Simulation summary

When CdMgSe2 [R3m] is calculated with PBEsol+D3, the shear modulus (Hill average) is 13.56 GPa, the Young's modulus (Hill average) is 37.50 GPa, the elastic constant C11 is 77.52 GPa, the elastic constant C12 is 45.18 GPa and the elastic constant C13 is 39.47 GPa. We ran MACE-MPA-0 (machine-learned potential) on zirconium monocarbide (ZrC) [Fm-3m] (using the NbC cell parameters) (remark: without LO-TO splitting) and found that its top optical phonon is 477 cm-1. When WC-type hafnium monosulfide [P-6m2] is calculated with LAK, the volume is 17.5 Å³/atom. We ran BLYP on SnGa3 [Cm] and found that its lowest optical phonon at the zone centre (negative if imaginary) is 24.51 cm⁻¹. When barium hafnium sulfide (BaHfS3) [P3m1] is calculated with PET-MAD-S 1.6 (machine-learned potential) (remark: without LO-TO splitting), the top optical phonon is 366 cm-1. When Zn3CdSeTe3 [Pmm2] is calculated with RPBE (remark: without LO-TO splitting), the top optical phonon is 195 cm-1. We ran HSE06@PBE on Al7YN8 [P4/mmm] (1.5 GPa) and found that its computed smallest direct gap is 1.653 eV. We ran DFT-PBE on ZnTiO3 [Pna21] (-1.5% biaxial strain in the (001) plane) (remark: without LO-TO splitting) and found that its top optical phonon is 753 cm-1. When AlGa2InO6 [R3] (applied [0001]–[11-20] shear of +2.25%) is calculated with DFT (r2SCAN), the mean distance to the nearest neighbour is 1.931 Å, the shortest distance from Al to its first shell of neighbours is 1.904 Å and the longest distance from Al to its first shell of neighbours is 1.964 Å. When PbB2GeO6 [R-3] is calculated with DFT (r2SCAN) (remark: doubtful: it includes the strain energy of another functional's geometry), the energy of formation is -2.15 eV/atom. When MgCdZn2O4 [P3m1] (+2.25% uniaxial strain along [11-20]) is calculated with DFT-PBEsol, the hole mass (harmonic mean over directions) is 0.458 m_e, the energy relative to the unstrained cell is 1.817 meV/atom and the uniaxial stress, positive in tension is 2.063 GPa. We ran DFT (r2SCAN) on Ti2LaKO6 [P4/mmm] and found that its energy of formation is -3.35 eV/atom. When Sn2Cd2S3Te [P3m1] (using the Cd2Zn2S3Te cell parameters) is calculated with PBE+D3(BJ), the computed band gap is 0.00 eV. We ran DFT-PBE on a sheet of SnCuO2 (remark: doubtful) and found that its density of states within about 0.2 eV of the Fermi level is 0.268 states/eV per atom. When Mg3ZnSi2O8 [R-3m] (+2.4% biaxial strain in the (0001) plane, other dimensions held) is calculated with SevenNet-0 (machine-learned potential), the energy relative to the unstrained cell is 14.12 meV/atom and the mean in-plane stress, positive in tension is 9.177 GPa. We ran revPBE on VAlO3 [R32] (+3% uniaxial strain along [11-20], other dimensions held) and found that its density of states within about 0.2 eV of the Fermi level is 0.505 states/eV per atom, its spin polarisation near the Fermi level is 100 % and its largest spin moment on one atom is 1.835 μB. We ran DFT-PBEsol on Mg6As3P [R-3m] and found that its computed band gap is 0.61 eV. When SbB3N4 [Pm] is calculated with rev-vdW-DF2, the volume is 9.5 Å³/atom. When orthorhombic zinc germanium nitride [Pna21] (applied [001]–[010] shear of +4.5%) is calculated with SCAN, the computed band gap is 2.16 eV. As measured, unstrained ZnGeN2 (Pna21) has a band gap of 3.2 eV (powder, diffuse reflectance at room temperature). When Sc2YN3 [P-3m1] (uniaxially strained by +1.6% along [1-100], zero transverse strain) is calculated with PET-OMAD-S+D3(BJ) (machine-learned potential), the lowest optical phonon at the zone centre (negative if imaginary) is 153.2 cm⁻¹. We ran DFT-PBEsol on SnHfGe2 [R3m] and found that its volume is 28.2 Å³/atom. When Sn2Ba3 [P43212] (under uniaxial strain of -0.5% in the [001] direction) is calculated with DFT (LDA), the volume is 36.7 Å³/atom. We ran DFT-PBEsol on Al2Co [P-3m1] (remark: without LO-TO splitting) and found that its top optical phonon is 349 cm-1. When LuAlN2 [I41/amd] is calculated with DFT-PBEsol, the hole mass (harmonic mean over directions) is 0.388 m_e.